Simulation summary

Ga3Sb2As [I-4m2, no. 119] was studied in rSCAN, where its V/N equals 27 Å^3/atom.
Within DFT-PBEsol, YNbCu2Si4 [P4mm, no. 99] is found to have a ρ of 5.650 g/cm^3, a mean nearest-neighbour (NN) spacing of 2.511 Å, a unit cell dimension a of 3.632 Å, a unit cell dimension c of 9.387 Å and a ⟨d_NN⟩ (Nb site, 12-fold coordination) of 2.766 Å.
Cd5S4Se [Imm2, no. 44] (-1.2% uniaxial strain parallel to [001]) was studied in DFT-PBEsol, where its computed band gap E_g equals 0.8 eV.
Within SevenNet-0 (machine-learned potential), La3Os4Fe4B6 [Fmm2, no. 42] is found to have an E_f of -0.4 eV/atom.
MgCo3O4 [Amm2, no. 38] was studied in DFT-r2SCAN (remark: not the ground state), where its ρ equals 4.479 g/cm^3, its mean nearest-neighbour (NN) spacing equals 1.943 Å, its unit cell dimension a equals 3.223 Å, its lattice parameter b equals 7.847 Å, its unit cell dimension c equals 7.772 Å and its ⟨d_NN⟩ (Co site, 4-fold coordination) equals 1.974 Å.
Within PBE+D3(BJ), HfTiBr5Cl3 [P1, no. 1] (biaxially strained by +1.5% in the (001) plane) is found to have an E_strained − E_unstrained of 0.855 meV atom⁻¹ and a mean in-plane stress σ_∥ (positive = tensile) of 0.395 GPa.
Ga2NP [P-3m1] was studied in rVV10, where its E_f equals 0.1 eV/atom.
Within PBE+rVV10L, Al2B4N3Sb3 [P3m1] is found to have a mean density of states in a window of roughly ±0.4 eV centred on E_F of 0.257 states/eV per atom.
Ba2NiWS6 [Fm-3m] was studied in DFT-PBEsol, where its computed band gap E_g equals 0.0 eV.
In3Sn [Cmmm, no. 65] (biaxially strained by -1.5% in the (010) plane) was studied in DFT (LDA) (remark: doubtful), where its E_strained − E_unstrained equals 3.467 meV atom⁻¹.
Within rSCAN, a nanosheet of InS (strained +1% along both in-plane axes) is found to have an IP of 6.0 eV.
WMoSe4 [P-3m1, no. 164] was studied in PBE+D3(BJ), where its computed band gap E_g equals 0.8 eV. In experiments on Mo0.5W0.5Se2 (monolayer, P63/mmc), the optical gap is 1.63 eV (monolayer, 12 K, photoluminescence).
HfGeSi2O8 [Cmm2, no. 35] was studied in SevenNet-0+D3(BJ) (machine-learned potential), where its lowest optical-branch frequency at the BZ center (negative for an imaginary mode) equals 91.84 1/cm.
HfSi5N8 [Pm] (on the lattice of GeSi5N8) was studied in HSE06@PBE, where its computed band gap E_g equals 4.5 eV.
YNbO4 [P-4m2, no. 115] was studied in DFT-PBE, where its hole effective mass m_h* harmonically averaged over directions equals 1.461 m0.
cubic BaTiO3 ((001)-plane biaxial strain: -2.4%, cell clamped out of plane) was studied in rigid-ion Morse (force field), where its E_strained − E_unstrained equals 17.97 meV atom⁻¹ and its mean in-plane stress σ_∥ (positive = tensile) equals -9.993 GPa.
MgZn3O4 [P3m1, no. 156] (biaxially strained by -2% in the (0001) plane) was studied in DFT-PBEsol, where its computed band gap E_g equals 1.1 eV. Experiment gives Mg0.25Zn0.75O (alloy, wurtzite, P63mc) a band gap of 3.8 eV (film, 300 K, optical absorption).
Within GFN1-xTB (tight binding), HfTi5N6 [C2/m, no. 12] (-0.8% uniaxial strain parallel to [100]) is found to have an E_strained − E_unstrained of 0.444 meV atom⁻¹ and a uniaxial stress σ (positive in tension) of -2.345 GPa.
A nanosheet of ZrSnSe2Te2 was studied in rev-vdW-DF2, where its mean density of states in a window of roughly ±0.2 eV centred on E_F equals 0.297 states/eV per atom.
AlNO4 [I-4, no. 82] was studied in MACE-MPA-0 (machine-learned potential), where its isotropic shear modulus μ (Hill approximation) equals 32.04 GPa, its VRH Young's modulus equals 82.65 GPa, its elastic stiffness constant C11 equals 121.2 GPa, its elastic stiffness constant C12 equals 12.77 GPa, its elastic stiffness constant C13 equals 55.75 GPa and its elastic stiffness constant C33 equals 105.0 GPa.
NiAs-type MnSb [P63/mmc] was studied in DFT (LDA) (remark: not the ground state), where its net magnetic moment μ equals 0.0 μB per atom. As measured, it has a saturation moment per atom of 1.75 μB (0 K).
Within HSE06@PBE, LuTaO4 [P-4m2, no. 115] (at a pressure of 12 GPa) is found to have a computed direct gap E_g,dir of 5.021 eV.
AgFeOS [R3m, no. 160] was studied in PET-OMat-S (machine-learned potential) (remark: doubtful: it relaxed to a cell whose proportions differ from the given one's by over 8%), where its V/N equals 15 Å^3/atom.
Within revTPSS, Ge2InGaTe5 [P3m1, no. 156] is found to have a mean density of states in a window of roughly ±0.2 eV centred on E_F of 0.321 states/eV per atom.
TiTaGe2 [Pmm2, no. 25] ((001)-plane biaxial strain: +3.6%, cell clamped out of plane) was studied in DFT-r2SCAN, where its mean density of states in a window of roughly ±0.2 eV centred on E_F equals 0.449 states/eV per atom and its Fermi velocity averaged over the Fermi surface equals 6.326 10⁵ m/s.
Within DFT-PBEsol, IrNiSi4 [R-3m] is found to have a mean density of states in a window of roughly ±0.2 eV centred on E_F of 0.225 states/eV per atom.
Within revPBE, cubic perovskite PbTiO3 (Pmmm initial structure) is found to have a ΔE relative to Pm-3m of 0.00 meV atom⁻¹.
Within MS2, Cu3Au-type MnPt3 is found to have a net magnetic moment μ of 1.1 μB per atom. Measurements on MnPt3 (Pm-3m) find a saturation moment per atom of 1.01 μB.
Within MACE-MPA-0 (machine-learned potential), CuAu-ordered GaAlAs2 [P-4m2, no. 115] (remark: without LO-TO splitting) is found to have a top zone-centre optical mode of 331 1/cm.
Within revPBE, Fe4AsP [P4mm] (+2.4% biaxial strain in the (001) plane) is found to have a net magnetic moment μ of 0.0 μB per atom.
Within DFT-PBEsol, orthorhombic ZnSb (-1% uniaxial strain parallel to [100]) (remark: without LO-TO splitting) is found to have a top zone-centre optical mode of 202 1/cm. Experimentally, unstrained ZnSb (orthorhombic, Pbca) has a highest zone-centre phonon of 195 cm⁻¹ (single crystal, infrared reflectivity).
SiGe3O8 [Immm, no. 71] was studied in DFT-PBEsol, where its ε(0) equals 13.